DFT results

r²SCAN predicts that a 2D sheet of Se3 Te1 W2 (remark: doubtful) has an electron affinity of 3.9 eV.
GW (G0W0@PBE) predicts that Na3Cl2Br (space group P-6m2) (+3% biaxial strain in the (0001) plane, other dimensions held) has a theoretical band gap of 6.5 eV.
PET-OMat-S (machine-learned potential) gives Be1 P1 S4 Y3 (space group P-43m) a shear modulus (Hill average) of 29.03 GPa, a Young's modulus (Hill average) of 76.64 GPa, an elastic constant C11 of 96.80 GPa, an elastic constant C12 of 58.13 GPa and an elastic constant C44 of 38.12 GPa.
GGA-PBE predicts that Li2 O4 Sc1 V1 (space group P2/m) has a theoretical band gap of 0.0 eV.
MACE-MPA-0 (machine-learned potential) gives Ni4GeSi3 (space group Pm) (-1.6% biaxial strain in the (001) plane) an energy relative to the unstrained cell of 4.895 meV/atom and a mean in-plane stress, positive in tension of -4.024 GPa.
rev-vdW-DF2 predicts that Fe1 Se2 Zn1 (space group P-4m2) has a lattice constant a of 3.967 Å, a lattice constant c of 5.375 Å, a density of 5.481 g/cm³, a mean distance to the nearest neighbour of 2.481 Å, a shortest distance from Se to its first shell of neighbours of 2.481 Å and a longest distance from Se to its first shell of neighbours of 2.481 Å.
GGA-PBEsol predicts that TiTaC2 (space group P4/mmm) (on the lattice of ZrTaC2) (remark: without LO-TO splitting) has a highest zone-center phonon of 532 cm⁻¹.
DFT-LDA predicts that a sheet of In6Se5S (-1.2% biaxial strain in its plane) has an ionization energy of 6.4 eV.
r2SCAN+rVV10 gives tetracobalt nitride (Co4N) (space group Pm-3m) (spins ferromagnetic) a density of states within about 0.4 eV of the Fermi level of 0.848 states/eV per atom, a spin polarisation near the Fermi level of -76.65 % and a largest spin moment on one atom of 2.115 μB. In the lab, Co4N (Pm-3m) shows an ordered moment of 1.75 μB (film, for Co, 17 K, polarised neutron reflectivity at 0.5 T).
PET-OMat-S (machine-learned potential) predicts that Ge1 Pt8 Si7 (space group Pm) (-1.5% biaxial strain in the (010) plane) has a volume of 15 Å³ per atom.
DFT-LDA gives HfWTi2Si4 (space group Pm) a formation energy of -0.7 eV per atom.
GGA-PBE gives Co1 Cr2 Ga1 (space group Fm-3m) (at 1.5 GPa) a volume of 13 Å³ per atom.
HSE06@PBE predicts that Al1 In5 N6 (space group Cm) (at 7.5 GPa) has a theoretical smallest direct gap of 1.295 eV.
GGA-PBEsol gives wurtz-stannite Li2CdSnS4 (+3.6% biaxial strain in the (001) plane) a lowest optical phonon at the zone centre (negative if imaginary) of 42.85 cm⁻¹, a mean electronic relative permittivity of 5.103 and a long-wavelength refractive index (mean over directions) of 2.259.
GGA-PBEsol gives Al1 Cl1 Cu1 N1 (space group R3m) a lattice constant a of 3.388 Å, a lattice constant c of 18.81 Å, a density of 3.728 g/cm³ and a mean distance to the nearest neighbour of 2.013 Å.
GGA-PBE gives barium disulfide (BaS2) (space group C2/c) (remark: without LO-TO splitting) a highest zone-center phonon of 449 cm⁻¹. As measured, BaS2 (C2/c) has a highest zone-centre phonon of 474 cm⁻¹ (nanostructure, Raman).